Simulation summary

ordered Sb₂As₃Ga₀.₅Al₀.₅ [No. 156] by MACE-MPA-0 (machine-learned potential) => V/N 31.0 Å³ per atom
cubic lanthanum aluminate [No. 221], +1.12% shear strain between [001] and [110] by PBE => lowest q = 0 optical phonon frequency ν_opt (minus sign if imaginary) 128.3 cm-1
Al₆CuCo [No. 187] by PBEsol => DOS within ~0.2 eV of EF 0.370 states/eV per atom
Al₂LuLaO₆ [No. 6] by r²SCAN => mean radius of the first coordination shell around the aluminum site 2.030 angstrom
ψ-In₂Au₃, +1% uniaxial strain along [11-20], other dimensions held by PBE => mean nearest-neighbour (NN) spacing 2.840 angstrom, minimum first-shell distance around In 2.816 angstrom, longest In bond length in the first coordination shell 3.468 angstrom
PdWGe [No. 189] by SevenNet-0 (machine-learned potential) (remark: without LO-TO splitting) => ω_max(Γ) 273 cm-1
TiZr₂Pb₃O₉ [No. 38] by r2SCAN+rVV10 (remark: doubtful) => me* 1.94 mₑ
VTiHfN₃ [No. 107], +1% biaxial strain in the (001) plane by PBEsol => out-of-plane strain normal to (001) -0.467 %
ZnCd₃Mg₂Te₆ [No. 21] by r²SCAN => directionally averaged hole effective mass (harmonic mean) 0.315 mₑ
Ga2AlAs3 [I-4m2], +1% uniaxial strain along [110] by PBE => lowest q = 0 optical phonon frequency ν_opt (minus sign if imaginary) 72.49 cm-1
NaLiClBr [R3m] by PBE => V/N 22.0 Å³ per atom
Sc2Sb2Te3 [R-3m] by LDA => ΔEf -0.21 eV atom⁻¹
Y2Se3 [R-3m] by PBE+D3(BJ) => ΔEf -1.85 eV atom⁻¹
In3GaSe4 [P3m1], +1% biaxial strain in the (10-10) plane by PBE+D3(BJ) => V/N 28.5 Å³ per atom
SrPbSn2O6 [P4/mmm] by PBEsol => computed minimum direct band gap 2.320 eV
w-BN [P63mc], +0.5% uniaxial strain along [0001] by PBE+D3(BJ) => energy relative to the unstrained structure 0.422 meV per atom, applied uniaxial stress (σ > 0 for tension) 5.126 GPa
ZnMnSSe [No. 8] by MACE-MPA-0 (machine-learned potential) => modulus of rigidity (Hill average) 17.37 GPa, VRH-averaged elastic modulus E 46.71 GPa, Poisson's ratio (Hill) 0.344, speed of sound (longitudinal, polycrystalline) 4.175 km/s, shear sound speed (polycrystalline) 2.034 km/s, Debye temperature derived from elastic moduli 239.7 K
CdHgSTe [R3m], +3% biaxial strain in the (0001) plane by PET-OMAD-S (machine-learned potential) => V/N 30.7 Å³ per atom
cinnabar-type cadmium telluride [No. 152] by bond-order (force field) => V/N 30.3 Å³ per atom [measured: CdTe (F-43m): volume = 34.01 Å³/atom (diffraction)]
ordered YBiSe₁.₅Te₁.₅ [No. 8] by r2SCAN+D3(BJ) => computed band-gap energy 1.27 eV
ordered Cd₂Sn₀.₅Si₀.₅O₄ [No. 82], +1.5% uniaxial strain along [001] by PBE => computed band-gap energy 0.87 eV
HfGe₂SiO₈ [No. 12] by SevenNet-0+D3(BJ) (machine-learned potential) => V/N 9.8 Å³ per atom
bcc niobium by revPBE => V/N 18.5 Å³ per atom [measured: volume = 17.98 Å³/atom (diffraction)]
InSbSTe₂, nanosheet by PBE => computed band-gap energy 0.27 eV
GaIn₃N₃Sb [No. 6] by PBEsol => DOS within ~0.2 eV of EF 0.202 states/eV per atom
Cs2Pb2I3Br3 [Pmm2] by PBEsol => density 4.821 g/cc, mean nearest-neighbour (NN) spacing 3.184 angstrom, lattice constant a 6.067 angstrom, b-axis lattice constant 8.541 angstrom, unit-cell edge length c 8.646 angstrom, average of the 2 shortest interatomic distances from the I site 3.107 angstrom
Sn2Si4As3P3, sheet by PBE => VBM depth below vacuum 5.50 eV
zinc thiogallate [No. 166] by PBEsol+D3 => computed band-gap energy 1.05 eV
ordered W₀.₂₅Mo₀.₇₅O₃ [No. 6] by r2SCAN+SOC => me* 0.96 mₑ
CeRu2Si2 [I4/mmm], -2% biaxial strain in the (100) plane by PBE => DOS within ~0.2 eV of EF 1.073 states/eV per atom, max. atomic spin moment ms 0.000 Bohr magnetons
AgCo [No. 187], spins alternating (10-10) planes by revPBE => net magnetic moment μ 0.00 μB/atom
NiPtK₄H₄ [No. 123], -3% uniaxial strain along [110] by PBEsol => energy relative to the unstrained structure 2.622 meV per atom, applied uniaxial stress (σ > 0 for tension) -1.404 GPa